[PBEsol] hexagonal niobium disilicide: V/N = 14.4 Å3/atom [expt.: volume 14.60 Å³/atom (diffraction)]
[PBEsol+D3(BJ)] MgZn2S3 [#9] (remark: doubtful: it includes the strain energy of another functional's geometry): ΔEf = -1.08 eV atom⁻¹
[PBE] SnH [#131]: electronic density of states near the Fermi level (within about 0.2 eV) = 0.319 states/eV per atom, avg. Fermi velocity vF = 10.40 10⁵ m/s
[PBEsol] NaScSe2O6 [Pnma], +4.5% shear strain between [010] and [100] (remark: doubtful: the cell isn't fully relaxed): electron effective mass m* = 3.15 m_e
[PBEsol] Si3CGe2 [#8]: electronic density of states near the Fermi level (within about 0.4 eV) = 0.153 states/eV per atom
[HSE06@PBE] Sn2SSe3 [#164], uniaxial [1-100] strain of -1%: calculated bandgap = 1.05 eV
[PET-MAD-S 1.6 (machine-learned potential)] Hf2Ti3SiCN3 [#44]: lowest zone-centre optic mode frequency (negative when imaginary) = 42.36 cm^-1
[PET-MAD-S 1.6 (machine-learned potential)] InGa2YN4 [#156]: lowest zone-centre optic mode frequency (negative when imaginary) = 52.39 cm^-1